DFT results

| Formula | Space group | System | Method | Result | measured |
|---|---|---|---|---|---|
| Ba2AgCu | R3m | -2% biaxial strain in the (11-20) plane | BEEF-vdW | D(E) averaged from about 0.2 eV below to about 0.2 eV above EF 0.739 states/eV per atom; Fermi-surface average of vF 3.471 10⁵ m/s; E_strained − E_unstrained 3.103 meV per atom; average in-plane normal stress (+ tensile, − compressive) -0.588 GPa | - |
| TiAg | P-3m1, #164 | superlattice period 4 + 4 | r2SCAN | average volume per atom 17 Å3/atom | TiAg (P4/mmm): volume 17.17 Å³/atom (diffraction) |